Q: What does r²SCAN give for RuCaBa2Sb3 [P1]?
A: The mean atomic volume is 33.1 Å3/atom.

Task: estimate the r²SCAN+rVV10 result for Li8TeCl6 [Fm-3m].
Answer: mean atomic volume 20.3 Å3/atom

Q: What does r²SCAN give for Ca3ScAlSb4 [R3c]?
A: The mean atomic volume is 29.3 Å3/atom.

Task: estimate the r²SCANh result for Cu3Bi2Cs3S6 [C2/m].
Answer: mean atomic volume 27.9 Å3/atom

Q: What does r²SCAN give for ScCuSrF6 [P-1]?
A: The mean atomic volume is 13.5 Å3/atom.

Task: estimate the r²SCAN result for TiNi2S4 [Imma].
Answer: mean atomic volume 16.8 Å3/atom

Task: estimate the r²SCAN result for ZrGe7 [Imma].
Answer: mean atomic volume 22.1 Å3/atom

Task: estimate the r²SCAN result for FeMgAs [P4/nmm].
Answer: mean atomic volume 16.2 Å3/atom

Q: What does HSE give for Mn2SiO6 [Pnnm]?
A: The mean atomic volume is 8.6 Å3/atom.

Task: estimate the r²SCAN result for IrMg3O5 [C2/m].
Answer: mean atomic volume 10.4 Å3/atom

Q: What does GGA-PBEsol give for Rh3NiCo2Li2 [P-6m2]?
A: The mean atomic volume is 12.2 Å3/atom.

Task: estimate the GGA-PBEsol result for K2O [Pnma].
Answer: mean atomic volume 19.7 Å3/atom
In experiments on K2O (Fm-3m), the volume is 22.22 Å³/atom (diffraction).

Task: estimate the r²SCAN result for Li5N [Pmmm].
Answer: mean atomic volume 14.6 Å3/atom

Q: What does r²SCAN give for RuLaSiO5 [Pbam]?
A: The mean atomic volume is 11.6 Å3/atom.

Task: estimate the r²SCAN result for Rh3CoO6 [R3].
Answer: mean atomic volume 10.0 Å3/atom

Q: What does r²SCAN+rVV10 give for ScAs3Se6 [P-1]?
A: The mean atomic volume is 24.4 Å3/atom.